Simulation summary

At the RPBE level, orthorhombic neodymium scandate (NdScO3) [No. 62] shows an electronic contribution to the dielectric constant of 4.86.
At the PBE+D3 level, cubic NaBa4Sb3O12 [No. 229] shows an electronic contribution to the dielectric constant of 4.38.
According to HSEsol, orthorhombic cobalt niobate (CoNb2O6) [No. 60] has an electronic contribution to the dielectric constant of 5.02.
According to DFT-PBEsol, BaEr2CuO5 [Pnma] has an electronic contribution to the dielectric constant of 7.08.
Experimentally, CsBr (Pm-3m) has an electronic permittivity of 2.78 (square of refractive index). According to DFT (LDA), CsCl-type cesium bromide has an electronic contribution to the dielectric constant of 3.38.
According to DFT-HSE06, GdScO3 [Pnma] (on the r2SCAN+rVV10 structure) (remark: on the structure from r²SCAN+rVV10) has an electronic contribution to the dielectric constant of 4.21.
At the r²SCAN+U with independent particles and HSE06's gap level, spinel MnFe2O4 [Fd-3m] (on the r2SCAN+U structure) shows an electronic contribution to the dielectric constant of 5.35.
In experiments on CdCr2Se4 (Fd-3m), the electronic permittivity is 9 (spinel, 79 K). According to DFT-HSE06, spinel CdCr2Se4 [Fd-3m] (on the r2SCAN+rVV10 structure) (remark: on the structure from r²SCAN+rVV10) has an electronic contribution to the dielectric constant of 8.75.
According to r²SCANh, potassium nitrate phase II has an electronic contribution to the dielectric constant of 2.05.
Experiment gives Sr2TiO4 (I4/mmm) an electronic permittivity of 4.5 (powder, infrared reflectivity fit). According to revPBE+D3, K2NiF4-type strontium orthotitanate has an electronic contribution to the dielectric constant of 4.95.
At the PBEsol+U level, monoclinic BaCuB2O5 [No. 5] (remark: on the crystal relaxed again in that) shows an electronic contribution to the dielectric constant of 3.23.
At the r²SCANh level, orthorhombic barium titanium germanate (Ba2TiGe2O8) [No. 35] shows an electronic contribution to the dielectric constant of 3.15.
Experimentally, Y2SiO5 (C2/c) has an electronic permittivity of 3.11 (least principal value, infrared generalized ellipsometry). According to r²SCAN+D3, X2 phase yttrium orthosilicate has an electronic contribution to the dielectric constant of 3.32.
According to DFT-r2SCAN, tetragonal Li2TiGeO5 [No. 129] (cell and ions relaxed in r2SCAN+rVV10) has an electronic contribution to the dielectric constant of 3.52.
At the B3LYP level, Eu2W3O12 [C2/c] shows an electronic contribution to the dielectric constant of 3.71.
According to BLYP, orthorhombic potassium metavanadate (KVO3) [No. 57] has an electronic contribution to the dielectric constant of 3.08.
Experimentally, SnS2 (P-3m1) has an electronic permittivity of 7.6 (in the basal plane). At the RPBE level, 2H-tin disulfide [No. 164] (remark: it relaxed far from the starting structure) shows an electronic contribution to the dielectric constant of 5.11.
According to r²SCAN0, orthorhombic magnesium niobate (MgNb2O6) [No. 60] has an electronic contribution to the dielectric constant of 4.10.
According to r²SCAN0, dolomite CaMg(CO3)2 [R-3] has an electronic contribution to the dielectric constant of 2.53.
In the lab, BaSe (Fm-3m) shows an electronic permittivity of 4.9 (rock-salt). At the DFT-PBEsol level, rock-salt barium selenide (cell and ions relaxed in r2SCAN+rVV10) (remark: on the structure from r²SCAN+rVV10) shows an electronic contribution to the dielectric constant of 5.41.
In experiments on CdP2 (tetragonal), the electronic permittivity is 8.1 (single crystal, in the basal plane, 300 K, infrared reflectivity oscillator fit). At the HSEsol level, beta-cadmium diphosphide shows an electronic contribution to the dielectric constant of 8.34.
Experimentally, Se (P3221) has an electronic permittivity of 8 (in the basal plane, 298 K, crystalline). According to DFT-PBEsol, gray selenium has an electronic contribution to the dielectric constant of 23.4.
Experiment gives CaCO3 (R-3c) an electronic permittivity of 2.683 (calcite, in the basal plane, extrapolated from visible refractive index, refractive index dispersion). According to r²SCANh, calcite (calcium carbonate) has an electronic contribution to the dielectric constant of 2.56.
According to r²SCANh, orthorhombic barium tetratitanate (BaTi4O9) [No. 59] has an electronic contribution to the dielectric constant of 4.88.
When Bi4Ge3O12 (I-43d) is measured, the electronic permittivity is 4.335 (cubic eulytite, single crystal, 300 K, IR reflectivity). According to DFT-r2SCAN, BGO (bismuth germanate) (cell and ions relaxed in r2SCAN+rVV10) has an electronic contribution to the dielectric constant of 4.26.
Measurements on BaO (Fm-3m) find an electronic permittivity of 3.83. At the revPBE+D3 level, B1 barium oxide shows an electronic contribution to the dielectric constant of 4.15.
According to DFT-PBEsol, Mg3(BO3)2 [Pnnm] has an electronic contribution to the dielectric constant of 2.93.
When CdSiAs2 (I-42d) is measured, the electronic permittivity is 11.6 (in the basal plane). At the r²SCAN0 level, chalcopyrite CdSiAs2 [I-42d] shows an electronic contribution to the dielectric constant of 9.63.
Experiment gives CsF (Fm-3m) an electronic permittivity of 2.16. According to BLYP, rock-salt cesium fluoride has an electronic contribution to the dielectric constant of 2.22.
At the HSE06+D3 level, green phase Gd211 shows an electronic contribution to the dielectric constant of 4.35.
Experiment gives MnF2 (P42/mnm) an electronic permittivity of 2.25 (rutile, single crystal, along c, infrared reflectivity). According to DFT-HSE06, rutile-type manganese(II) fluoride has an electronic contribution to the dielectric constant of 2.28.
In experiments on AgI (F-43m), the electronic permittivity is 4.9 (zincblende). According to r²SCAN+rVV10 with independent particles and r²SCAN+rVV10's gap, gamma-silver iodide (cell and ions relaxed in r2SCAN+rVV10) has an electronic contribution to the dielectric constant of 5.06.